DFT results

[r2SCAN+U] Mg1 O2 V1 in R-3m, no. 166, temperature: 300 (remark: without scattering by spins): largest principal value of the r2SCAN+U BTE lattice thermal conductivity tensor at 300 K = 40.40 W/m·K, orientation-averaged κph at 300 K with all elements monoisotopic (Boltzmann transport, r2SCAN with a Hubbard U correction) = 39.09 W/m·K, a-axis lattice thermal conductivity κ_lat at 300 K (r2SCAN+U, phonon BTE) = 40.40 W/m·K, b-axis κL at 300 K from the phonon BTE with r2SCAN+U = 40.40 W/m·K, c-axis lattice thermal conductivity at 300 K from the Boltzmann transport equation with r2SCAN+U = 30.73 W/m·K
[r2SCAN+U] Mg1 Ni1 O3 in R-3, no. 148, temperature: 300: largest principal value of the r2SCAN+U BTE lattice thermal conductivity tensor at 300 K = 27.34 W/m·K, orientation-averaged κph at 300 K with all elements monoisotopic (Boltzmann transport, r2SCAN with a Hubbard U correction) = 25.17 W/m·K, four-phonon contribution to the total scattering rate of heat-carrying phonons at 300 K (BTE, r2SCAN+U) = 3.4 %, mean free path at which the normalized cumulative κph reaches 0.5 at 300 K in r²SCAN+U BTE calculations = 60.3 nm, a-axis lattice thermal conductivity κ_lat at 300 K (r2SCAN+U, phonon BTE) = 27.34 W/m·K, b-axis κL at 300 K from the phonon BTE with r2SCAN+U = 27.34 W/m·K
[r2SCAN+U] In1 Ni2 O7 Y1 in Imma, no. 74, temperature: 300: largest principal value of the r2SCAN+U BTE lattice thermal conductivity tensor at 300 K = 4.59 W/m·K, orientation-averaged κph at 300 K with all elements monoisotopic (Boltzmann transport, r2SCAN with a Hubbard U correction) = 4.35 W/m·K, four-phonon contribution to the total scattering rate of heat-carrying phonons at 300 K (BTE, r2SCAN+U) = 18.6 %, mean free path at which the normalized cumulative κph reaches 0.5 at 300 K in r²SCAN+U BTE calculations = 15.3 nm, a-axis lattice thermal conductivity κ_lat at 300 K (r2SCAN+U, phonon BTE) = 4.18 W/m·K, b-axis κL at 300 K from the phonon BTE with r2SCAN+U = 4.59 W/m·K
[r2SCAN+U] Cu5 O8 V2 in P-1, no. 2, temperature: 300 (remark: without scattering by spins): largest principal value of the r2SCAN+U BTE lattice thermal conductivity tensor at 300 K = 1.84 W/m·K, orientation-averaged κph at 300 K with all elements monoisotopic (Boltzmann transport, r2SCAN with a Hubbard U correction) = 1.26 W/m·K, a-axis lattice thermal conductivity κ_lat at 300 K (r2SCAN+U, phonon BTE) = 1.31 W/m·K, b-axis κL at 300 K from the phonon BTE with r2SCAN+U = 1.38 W/m·K, c-axis lattice thermal conductivity at 300 K from the Boltzmann transport equation with r2SCAN+U = 1.39 W/m·K
[r2SCAN+U] Cu1 O1 in P42/mmc, no. 131, temperature: 300 (remark: without scattering by spins): largest principal value of the r2SCAN+U BTE lattice thermal conductivity tensor at 300 K = 67.69 W/m·K, orientation-averaged κph at 300 K with all elements monoisotopic (Boltzmann transport, r2SCAN with a Hubbard U correction) = 58.11 W/m·K, a-axis lattice thermal conductivity κ_lat at 300 K (r2SCAN+U, phonon BTE) = 67.69 W/m·K, b-axis κL at 300 K from the phonon BTE with r2SCAN+U = 67.69 W/m·K, c-axis lattice thermal conductivity at 300 K from the Boltzmann transport equation with r2SCAN+U = 32.40 W/m·K [experimental value: Cu1 O1 (C2/c): thermal conductivity = 17.7 W/(m K) (ceramic, 310.9 K), thermal conductivity = 17.7 W/(m K) (ceramic, 311 K, bulk density 6.76 g/cm3)]
[r2SCAN+U] As1 Mn1 O6 Sc1 in P312, no. 149, temperature: 300 (remark: without scattering by spins): largest principal value of the r2SCAN+U BTE lattice thermal conductivity tensor at 300 K = 20.15 W/m·K, orientation-averaged κph at 300 K with all elements monoisotopic (Boltzmann transport, r2SCAN with a Hubbard U correction) = 17.59 W/m·K, a-axis lattice thermal conductivity κ_lat at 300 K (r2SCAN+U, phonon BTE) = 20.15 W/m·K, b-axis κL at 300 K from the phonon BTE with r2SCAN+U = 20.15 W/m·K, c-axis lattice thermal conductivity at 300 K from the Boltzmann transport equation with r2SCAN+U = 12.42 W/m·K
[r2SCAN+U+rVV10] Br1 Cl8 Na1 Ti2 in P21, no. 4: largest principal value of the r2SCAN+U BTE lattice thermal conductivity tensor at 300 K = 0.67 W/m·K
[r2SCAN+U] Mg1 Ni1 O2 in R-3m, no. 166, temperature: 300 (remark: without scattering by spins): largest principal value of the r2SCAN+U BTE lattice thermal conductivity tensor at 300 K = 27.37 W/m·K, orientation-averaged κph at 300 K with all elements monoisotopic (Boltzmann transport, r2SCAN with a Hubbard U correction) = 27.37 W/m·K, a-axis lattice thermal conductivity κ_lat at 300 K (r2SCAN+U, phonon BTE) = 27.37 W/m·K, b-axis κL at 300 K from the phonon BTE with r2SCAN+U = 27.37 W/m·K, c-axis lattice thermal conductivity at 300 K from the Boltzmann transport equation with r2SCAN+U = 22.67 W/m·K
[r2SCAN+U] Mg4 Mn1 O5 in R-3m, no. 166, temperature: 300, grain: 20 (remark: without scattering by spins): largest principal value of the r2SCAN+U BTE lattice thermal conductivity tensor at 300 K = 20.73 W/m·K, orientation-averaged κph at 300 K with all elements monoisotopic (Boltzmann transport, r2SCAN with a Hubbard U correction) = 18.43 W/m·K, a-axis lattice thermal conductivity κ_lat at 300 K (r2SCAN+U, phonon BTE) = 20.73 W/m·K, b-axis κL at 300 K from the phonon BTE with r2SCAN+U = 20.73 W/m·K, c-axis lattice thermal conductivity at 300 K from the Boltzmann transport equation with r2SCAN+U = 11.06 W/m·K
[r2SCAN+U] NaCuO in I4/mmm, temperature: 300: largest principal value of the r2SCAN+U BTE lattice thermal conductivity tensor at 300 K = 5.38 W/m·K, orientation-averaged κph at 300 K with all elements monoisotopic (Boltzmann transport, r2SCAN with a Hubbard U correction) = 5.35 W/m·K, four-phonon contribution to the total scattering rate of heat-carrying phonons at 300 K (BTE, r2SCAN+U) = 10.6 %, mean free path at which the normalized cumulative κph reaches 0.5 at 300 K in r²SCAN+U BTE calculations = 26.5 nm, a-axis lattice thermal conductivity κ_lat at 300 K (r2SCAN+U, phonon BTE) = 5.27 W/m·K, b-axis κL at 300 K from the phonon BTE with r2SCAN+U = 5.27 W/m·K
[r2SCAN+U] Cr1 Cu1 O2 in P63/mmc, no. 194, temperature: 300 (remark: without scattering by spins): largest principal value of the r2SCAN+U BTE lattice thermal conductivity tensor at 300 K = 77.81 W/m·K, orientation-averaged κph at 300 K with all elements monoisotopic (Boltzmann transport, r2SCAN with a Hubbard U correction) = 69.66 W/m·K, a-axis lattice thermal conductivity κ_lat at 300 K (r2SCAN+U, phonon BTE) = 62.82 W/m·K, b-axis κL at 300 K from the phonon BTE with r2SCAN+U = 62.82 W/m·K, c-axis lattice thermal conductivity at 300 K from the Boltzmann transport equation with r2SCAN+U = 77.81 W/m·K [experimental value: Cr1 Cu1 O2 (R-3m): thermal conductivity = 5.5 W/(m K) (polycrystal, 300 K)]
[r2SCAN+U] Cu2Pd2O3 in I41/amd, temperature: 300: largest principal value of the r2SCAN+U BTE lattice thermal conductivity tensor at 300 K = 17.00 W/m·K, orientation-averaged κph at 300 K with all elements monoisotopic (Boltzmann transport, r2SCAN with a Hubbard U correction) = 16.85 W/m·K, four-phonon contribution to the total scattering rate of heat-carrying phonons at 300 K (BTE, r2SCAN+U) = 17.4 %, mean free path at which the normalized cumulative κph reaches 0.5 at 300 K in r²SCAN+U BTE calculations = 50.7 nm, a-axis lattice thermal conductivity κ_lat at 300 K (r2SCAN+U, phonon BTE) = 17.00 W/m·K, b-axis κL at 300 K from the phonon BTE with r2SCAN+U = 17.00 W/m·K
[r2SCAN+U] 3R-CuAlO2, temperature: 300, grain: 20: largest principal value of the r2SCAN+U BTE lattice thermal conductivity tensor at 300 K = 69.67 W/m·K, orientation-averaged κph at 300 K with all elements monoisotopic (Boltzmann transport, r2SCAN with a Hubbard U correction) = 61.18 W/m·K, four-phonon contribution to the total scattering rate of heat-carrying phonons at 300 K (BTE, r2SCAN+U) = 10.6 %, mean free path at which the normalized cumulative κph reaches 0.5 at 300 K in r²SCAN+U BTE calculations = 69.2 nm, a-axis lattice thermal conductivity κ_lat at 300 K (r2SCAN+U, phonon BTE) = 55.57 W/m·K, b-axis κL at 300 K from the phonon BTE with r2SCAN+U = 55.57 W/m·K [experimental value: thermal conductivity = 3.5 W/(m K) (delafossite, 298 K)]
[r2SCAN+U] O4 Si1 V2 in Fd-3m, no. 227, temperature: 300 (remark: without scattering by spins): largest principal value of the r2SCAN+U BTE lattice thermal conductivity tensor at 300 K = 35.47 W/m·K, orientation-averaged κph at 300 K with all elements monoisotopic (Boltzmann transport, r2SCAN with a Hubbard U correction) = 35.54 W/m·K, a-axis lattice thermal conductivity κ_lat at 300 K (r2SCAN+U, phonon BTE) = 35.47 W/m·K, b-axis κL at 300 K from the phonon BTE with r2SCAN+U = 35.47 W/m·K, c-axis lattice thermal conductivity at 300 K from the Boltzmann transport equation with r2SCAN+U = 35.47 W/m·K
[r2SCAN+U] Cu3 K5 O4 in P21, no. 4, temperature: 300: largest principal value of the r2SCAN+U BTE lattice thermal conductivity tensor at 300 K = 0.96 W/m·K, orientation-averaged κph at 300 K with all elements monoisotopic (Boltzmann transport, r2SCAN with a Hubbard U correction) = 0.84 W/m·K, four-phonon contribution to the total scattering rate of heat-carrying phonons at 300 K (BTE, r2SCAN+U) = 14.7 %, mean free path at which the normalized cumulative κph reaches 0.5 at 300 K in r²SCAN+U BTE calculations = 9.9 nm, a-axis lattice thermal conductivity κ_lat at 300 K (r2SCAN+U, phonon BTE) = 0.88 W/m·K, b-axis κL at 300 K from the phonon BTE with r2SCAN+U = 0.80 W/m·K
[r2SCAN+U] Be1 O4 W1 in P-43m, no. 215, temperature: 300, grain: 20: largest principal value of the r2SCAN+U BTE lattice thermal conductivity tensor at 300 K = 26.93 W/m·K, orientation-averaged κph at 300 K with all elements monoisotopic (Boltzmann transport, r2SCAN with a Hubbard U correction) = 27.23 W/m·K, four-phonon contribution to the total scattering rate of heat-carrying phonons at 300 K (BTE, r2SCAN+U) = 3.4 %, mean free path at which the normalized cumulative κph reaches 0.5 at 300 K in r²SCAN+U BTE calculations = 108.2 nm, a-axis lattice thermal conductivity κ_lat at 300 K (r2SCAN+U, phonon BTE) = 26.93 W/m·K, b-axis κL at 300 K from the phonon BTE with r2SCAN+U = 26.93 W/m·K
[r2SCAN+U] B1 Mo1 O4 in I41/amd, no. 141, temperature: 300 (remark: without scattering by spins): largest principal value of the r2SCAN+U BTE lattice thermal conductivity tensor at 300 K = 56.99 W/m·K, orientation-averaged κph at 300 K with all elements monoisotopic (Boltzmann transport, r2SCAN with a Hubbard U correction) = 43.64 W/m·K, a-axis lattice thermal conductivity κ_lat at 300 K (r2SCAN+U, phonon BTE) = 33.19 W/m·K, b-axis κL at 300 K from the phonon BTE with r2SCAN+U = 33.19 W/m·K, c-axis lattice thermal conductivity at 300 K from the Boltzmann transport equation with r2SCAN+U = 56.99 W/m·K
[r2SCAN+U] Cu3 O6 W1 in Pa-3, no. 205, temperature: 300 (remark: without scattering by spins): largest principal value of the r2SCAN+U BTE lattice thermal conductivity tensor at 300 K = 1.50 W/m·K, orientation-averaged κph at 300 K with all elements monoisotopic (Boltzmann transport, r2SCAN with a Hubbard U correction) = 1.50 W/m·K, a-axis lattice thermal conductivity κ_lat at 300 K (r2SCAN+U, phonon BTE) = 1.50 W/m·K, b-axis κL at 300 K from the phonon BTE with r2SCAN+U = 1.50 W/m·K, c-axis lattice thermal conductivity at 300 K from the Boltzmann transport equation with r2SCAN+U = 1.50 W/m·K
[r2SCAN+U] BaWO4-II, temperature: 300: largest principal value of the r2SCAN+U BTE lattice thermal conductivity tensor at 300 K = 1.50 W/m·K, orientation-averaged κph at 300 K with all elements monoisotopic (Boltzmann transport, r2SCAN with a Hubbard U correction) = 1.16 W/m·K, four-phonon contribution to the total scattering rate of heat-carrying phonons at 300 K (BTE, r2SCAN+U) = 11.6 %, mean free path at which the normalized cumulative κph reaches 0.5 at 300 K in r²SCAN+U BTE calculations = 8.0 nm, a-axis lattice thermal conductivity κ_lat at 300 K (r2SCAN+U, phonon BTE) = 0.73 W/m·K, b-axis κL at 300 K from the phonon BTE with r2SCAN+U = 1.50 W/m·K [experimental value: BaWO4 (I41/a): thermal conductivity = 2.32 W/(m K) (in the basal plane, at 323 K, by the laser flash method, on a single crystal)]
[r2SCAN+U] Mg2 Ni3 O8 in C2/m, no. 12, temperature: 300: largest principal value of the r2SCAN+U BTE lattice thermal conductivity tensor at 300 K = 31.27 W/m·K, orientation-averaged κph at 300 K with all elements monoisotopic (Boltzmann transport, r2SCAN with a Hubbard U correction) = 26.30 W/m·K, four-phonon contribution to the total scattering rate of heat-carrying phonons at 300 K (BTE, r2SCAN+U) = 4.2 %, mean free path at which the normalized cumulative κph reaches 0.5 at 300 K in r²SCAN+U BTE calculations = 71.3 nm, a-axis lattice thermal conductivity κ_lat at 300 K (r2SCAN+U, phonon BTE) = 18.27 W/m·K, b-axis κL at 300 K from the phonon BTE with r2SCAN+U = 29.65 W/m·K
[r2SCAN+U] Cu3 Mo1 O6 in Pa-3, no. 205, temperature: 300 (remark: without scattering by spins): largest principal value of the r2SCAN+U BTE lattice thermal conductivity tensor at 300 K = 1.56 W/m·K, orientation-averaged κph at 300 K with all elements monoisotopic (Boltzmann transport, r2SCAN with a Hubbard U correction) = 1.56 W/m·K, a-axis lattice thermal conductivity κ_lat at 300 K (r2SCAN+U, phonon BTE) = 1.56 W/m·K, b-axis κL at 300 K from the phonon BTE with r2SCAN+U = 1.56 W/m·K, c-axis lattice thermal conductivity at 300 K from the Boltzmann transport equation with r2SCAN+U = 1.56 W/m·K
[r2SCAN+U] La2Cu2O5 in Pnma, temperature: 300 (remark: without scattering by spins): largest principal value of the r2SCAN+U BTE lattice thermal conductivity tensor at 300 K = 7.22 W/m·K, orientation-averaged κph at 300 K with all elements monoisotopic (Boltzmann transport, r2SCAN with a Hubbard U correction) = 6.65 W/m·K, a-axis lattice thermal conductivity κ_lat at 300 K (r2SCAN+U, phonon BTE) = 6.60 W/m·K, b-axis κL at 300 K from the phonon BTE with r2SCAN+U = 7.22 W/m·K, c-axis lattice thermal conductivity at 300 K from the Boltzmann transport equation with r2SCAN+U = 6.05 W/m·K
[r2SCAN+U] Rb2Ni3SbO8 in P-1, temperature: 300 (remark: without scattering by spins): largest principal value of the r2SCAN+U BTE lattice thermal conductivity tensor at 300 K = 5.33 W/m·K, orientation-averaged κph at 300 K with all elements monoisotopic (Boltzmann transport, r2SCAN with a Hubbard U correction) = 4.26 W/m·K, a-axis lattice thermal conductivity κ_lat at 300 K (r2SCAN+U, phonon BTE) = 5.30 W/m·K, b-axis κL at 300 K from the phonon BTE with r2SCAN+U = 4.93 W/m·K, c-axis lattice thermal conductivity at 300 K from the Boltzmann transport equation with r2SCAN+U = 2.86 W/m·K
[r2SCAN+U] O16 Sn3 Ti5 in P-4m2, no. 115, temperature: 300: largest principal value of the r2SCAN+U BTE lattice thermal conductivity tensor at 300 K = 7.87 W/m·K, orientation-averaged κph at 300 K with all elements monoisotopic (Boltzmann transport, r2SCAN with a Hubbard U correction) = 6.13 W/m·K, four-phonon contribution to the total scattering rate of heat-carrying phonons at 300 K (BTE, r2SCAN+U) = 12.0 %, mean free path at which the normalized cumulative κph reaches 0.5 at 300 K in r²SCAN+U BTE calculations = 12.2 nm, a-axis lattice thermal conductivity κ_lat at 300 K (r2SCAN+U, phonon BTE) = 7.87 W/m·K, b-axis κL at 300 K from the phonon BTE with r2SCAN+U = 7.87 W/m·K